Computed values

compound	symmetry	case	measured	method	remark	maximum spin magnetic moment on a single atom [Bohr magnetons]
LiRuF₆	P312	-1.2% biaxial strain in the (0001) plane	-	DD-RSH-CAM	-	2.104
YbMn₂Sb₂	P-3m1	-	ordered moment 3.6 μB (trigonal CaAl2Si2-type, for Mn, neutron diffraction)	vdW-DF2	4f moments left out	3.813